{"formula": "dicalcium nitride", "sg": "R3̄m", "xc": "DFT (PBEsol)", "density of states within about 0.2 eV of the Fermi energy [states/eV per atom]": 0.301, "mean magnitude of the group velocity on the Fermi surface [10⁵ m/s]": 4.570}
{"formula": "Al₅GaSb₆(010) slab", "sg": "Cm", "case": "19.8-Å-thick slab", "xc": "HSE06@PBE", "ionization energy [eV]": 5.05}
{"formula": "Y₂Sc₂InN₅", "sg": "I4/mmm", "xc": "PET-MAD-S 1.6 (machine-learned potential)", "arithmetic mean of the Voigt and Reuss shear moduli [GPa]": 122.8, "modulus of elasticity (Hill average) [GPa]": 295.3, "elastic tensor component C11 [GPa]": 340.7, "elastic tensor component C12 [GPa]": 72.90, "elastic tensor component C13 [GPa]": 88.89, "elastic tensor component C33 [GPa]": 307.3}
{"formula": "In₄Se₃S", "case": "nanosheet", "xc": "HSE06@PBE", "remark": "doubtful", "electron affinity [eV]": 3.94}
{"formula": "Zr₂TaC₂N(001) slab", "sg": "I4/mmm", "case": "13.7-Å-thick slab", "xc": "DFT (r2SCAN)", "work function Φ [eV]": 2.88}
{"formula": "lutetium bismuthide", "case": "(001) thin film, about 12 Å thick, with antimony in place of the outermost bismuth", "xc": "WC", "theoretical VBM–CBM gap [eV]": 0.00}
{"formula": "ZrWGe₂Si₂", "sg": "Amm2", "xc": "DFT (PBE)", "mean atomic volume [Å^3/atom]": 15.9}
{"formula": "SnSi2Ge3", "sg": "Cm", "case": "neutral Sn interstitial, 36-atom cell, from the pure elements", "xc": "DFT (PBEsol)", "energy of formation [eV]": 3.25}
{"formula": "Hf₃GeO₈", "sg": "P4̄3m", "case": "neutral oxygen-site vacancy (4-fold site), 24-atom host supercell", "xc": "HSE06@PBE", "theoretical largest spacing between adjacent energy levels near the Fermi level [eV]": 4.426, "theoretical energy separation between the highest filled and lowest empty states [eV]": 4.426}
{"formula": "In₄PAs₃", "sg": "Cmm2", "case": "tin replacing arsenic (site 2 of 3), 16.7% Sn substitution", "xc": "DFT (PBE)", "unit-cell edge length a [angstrom]": 8.687, "lattice parameter b [angstrom]": 17.59, "length of lattice vector c [angstrom]": 6.212, "mean distance between the dopant and its 4 nearest neighbours [angstrom]": 2.811, "change in cell volume per atom [%]": 3.006}
{"formula": "alpha-gallium(III) oxide(0001) slab", "sg": "R3̄c", "case": "9.0-Å-thick slab", "xc": "BLYP", "remark": "doubtful: it includes the strain energy of another functional's geometry", "surface energy γ [J/m²]": 0.93}
{"formula": "ScInN₂(112̄0) slab", "sg": "R3̄m", "case": "4.9-Å-thick slab", "xc": "DFT (r2SCAN)", "work function Φ [eV]": 3.93}
{"formula": "tetragonal lanthanum oxychloride(100) slab", "sg": "P4/nmm", "case": "6.2-Å-thick slab", "xc": "SevenNet-l3i5+D3(BJ) (machine-learned potential)", "surface energy γ [J/m²]": 0.90}
{"formula": "InGaAlP₃", "sg": "P3m1", "xc": "PET-OMat-S (machine-learned potential)", "mean atomic volume [Å^3/atom]": 22.6}
{"formula": "Mg₃ZnCd₂S₃Se₃", "sg": "Cm", "xc": "DFT (PBEsol)", "hole effective mass mh* harmonically averaged over directions [m₀]": 0.407, "excess enthalpy over a mechanical mixture of R3m MgZnSSe and R3m MgCdSSe [meV per atom]": -3.575}
{"formula": "3C-SiC", "sg": "F-43m", "case": "(110) surface, 7.7 Å film, hydrogen-capped", "xc": "DFT (PBE)", "film thickness t between the outermost non-hydrogen atom centers [angstrom]": 6.177, "shortest distance between non-H atoms [angstrom]": 1.879}
{"formula": "rock-salt MgS", "sg": "Fm-3m", "case": "(110) surface, 5.5 Å film", "xc": "r2SCAN+D3(BJ)", "electron affinity [eV]": 3.56}
{"formula": "Hg₂PI", "sg": "R3m", "case": "nanosheet, 1 ML", "xc": "vdW-DF-cx", "heat of formation [eV/atom]": -0.11}
{"formula": "Sb₂Se₂Te", "case": "nanosheet", "xc": "DFT (PBEsol)", "electron affinity [eV]": 4.87}
{"formula": "InS", "sg": "P-6m2", "case": "sheet, 1 layer", "xc": "PBE+D3(BJ)", "theoretical VBM–CBM gap [eV]": 1.91, "lab value": "bulk InS (orthorhombic, Pnnm): band gap = 1.9 eV"}
{"formula": "La₂Bi", "sg": "I4/mmm", "case": "tantalum replacing lanthanum (5-fold site), substituted fraction x = 1/20", "xc": "revPBE", "density of states within about 0.4 eV of the Fermi energy [states/eV per atom]": 1.117}
{"formula": "W₂MoSi₆", "sg": "C222", "xc": "PET-MAD-S 1.6 (machine-learned potential)", "wavenumber of the lowest-lying optical phonon at the Brillouin zone centre (negative if imaginary) [cm^-1]": 150.7}
{"formula": "zincblende gallium nitride(110) slab", "sg": "F4̄3m", "case": "8.1-Å-thick slab", "xc": "WC", "ionization energy [eV]": 5.71, "lab value": "GaN (P63mc): ionisation energy = 7.5 eV (p-type; sum of electron affinity and band gap)"}
{"formula": "β-tin nitride(0001) slab", "case": "6.9-Å-thick slab", "xc": "DFT (LDA)", "theoretical VBM–CBM gap [eV]": 0.20, "lab value": "bulk Sn3N4 (Fd-3m): band gap = 1.6 eV (powder, soft X-ray absorption and emission spectroscopy)"}
{"formula": "MgNiF₄(100) slab", "sg": "Cmmm", "case": "9.9-Å-thick slab", "xc": "DFT (PBE)", "ionization energy [eV]": 6.85}
{"formula": "InGaN2", "sg": "Cm", "case": "Sn substituting for Ga (site 2 of 3), 1 in 9", "xc": "PBEsol+D3(BJ)", "remark": "doubtful: it includes the strain energy of another functional's geometry", "substitution energy [eV]": 1.70}
{"formula": "tungstenite (tungsten disulfide)", "sg": "P6₃/mmc", "case": "iron replacing tungsten, substituted fraction x = 1/8", "xc": "r2SCAN+rVV10", "net spin magnetic moment per cell [μ_B]": 2.062, "largest local magnetic moment (spin contribution) [μ_B]": 2.577}
{"formula": "ScAlN2", "sg": "R-3m", "case": "(10-10) surface, 5.3 Å film", "xc": "DFT (PBE)", "theoretical lowest direct bandgap [eV]": 0.794}
{"formula": "MgZnO₂", "sg": "Cm", "case": "hydrogen replacing oxygen (site 3 of 6), substituted fraction x = 1/18", "xc": "DFT (PBEsol)", "unit-cell edge length a [angstrom]": 11.84, "lattice parameter b [angstrom]": 3.269, "length of lattice vector c [angstrom]": 7.664, "mean distance between the dopant and its 4 nearest neighbours [angstrom]": 2.087, "change in cell volume per atom [%]": 1.012}
{"formula": "NaLiBa₂Pd₂H₆", "sg": "P3̄m1", "xc": "DFT (PBEsol)", "heat of formation [eV/atom]": -0.56}
{"formula": "iron", "case": "(001) thin film, film thickness ~13 Å", "xc": "DFT (PBE)", "work function Φ [eV]": 3.91}
{"formula": "Sb₂SeTe₂(010) slab", "sg": "Pm", "case": "10.5-Å-thick slab", "xc": "PET-OMat-S (machine-learned potential)", "surface energy γ [J/m²]": 0.34}